Calculated properties

When PtS2 (space group P-3m1) is calculated with GFN1-xTB (tight binding), the lowest optical-branch frequency at the BZ center (negative for an imaginary mode) is -249.4 cm^-1. When HLiO (space group P4/nmm) (+2% biaxial strain in the (001) plane) is calculated with DFT-LDA, the lowest optical-branch frequency at the BZ center (negative for an imaginary mode) is 272.6 cm^-1, the ⟨ε_∞⟩ is 2.469, the polarization-averaged long-wavelength refractive index is 1.571 and the birefringence n_∥ − n_⊥ relative to the optic axis is -0.036. Measurements on unstrained HLiO (P4/nmm) find a refractive index of 1.464 (at 589 nm). When Ti2CSe2 (space group I4/mmm) (on the lattice of Ti2CS2) is calculated with rVV10, the lowest optical-branch frequency at the BZ center (negative for an imaginary mode) is 145.7 cm^-1. We ran MACE-MPA-0 (machine-learned potential) on CrNSiTi (space group R3m) and found that its lowest optical-branch frequency at the BZ center (negative for an imaginary mode) is 131.1 cm^-1. When Ag (space group P6/mmm) is calculated with EAM (force field), the lowest optical-branch frequency at the BZ center (negative for an imaginary mode) is -37.76 cm^-1. When Li2AuZnCd4 (space group R3m) is calculated with PET-OMAD-S (machine-learned potential), the lowest optical-branch frequency at the BZ center (negative for an imaginary mode) is 39.75 cm^-1. We ran PET-OMat-S (machine-learned potential) on Co₂RhRu (space group P3m1) and found that its lowest optical-branch frequency at the BZ center (negative for an imaginary mode) is 118.5 cm^-1. When InO₃Y (space group R3c) is calculated with DFT (PBEsol), the lowest optical-branch frequency at the BZ center (negative for an imaginary mode) is 136.8 cm^-1, the ⟨ε_∞⟩ is 4.507, the polarization-averaged long-wavelength refractive index is 2.123 and the birefringence n_∥ − n_⊥ relative to the optic axis is -0.052. When ZrSnS4 (space group P2/m) (-2% uniaxial strain along [001]) is calculated with DFT-LDA, the lowest optical-branch frequency at the BZ center (negative for an imaginary mode) is 44.86 cm^-1. We ran PBE+D3(BJ) on β-In₂Se₃ (space group R3̄m) and found that its lowest optical-branch frequency at the BZ center (negative for an imaginary mode) is -55.50 cm^-1. When Sr2ScNbO6 (space group P4/mmm) is calculated with DFT (PBE), the lowest optical-branch frequency at the BZ center (negative for an imaginary mode) is -179.2 cm^-1. When HfZrGe2O8 (space group Cm) is calculated with MACE-MPA-0 (machine-learned potential), the lowest optical-branch frequency at the BZ center (negative for an imaginary mode) is 82.34 cm^-1. We ran DFT (PBE) on O₅SbTa (space group Pm) (+1.2% uniaxial strain along [010]) and found that its lowest optical-branch frequency at the BZ center (negative for an imaginary mode) is -50.36 cm^-1, its ⟨ε_∞⟩ is 4.871 and its polarization-averaged long-wavelength refractive index is 2.207. When fluorite-type Al₂Cu (at 5 GPa) is calculated with EAM (force field), the lowest optical-branch frequency at the BZ center (negative for an imaginary mode) is 250.2 cm^-1. We ran MACE-MPA-0 (machine-learned potential) on NbO₄Y (space group Cmmm) (at 3 GPa) and found that its lowest optical-branch frequency at the BZ center (negative for an imaginary mode) is -191.6 cm^-1. We ran WC on CdHgS₂ (space group R3m) (+1% uniaxial strain along [11-20]) and found that its lowest optical-branch frequency at the BZ center (negative for an imaginary mode) is 30.78 cm^-1.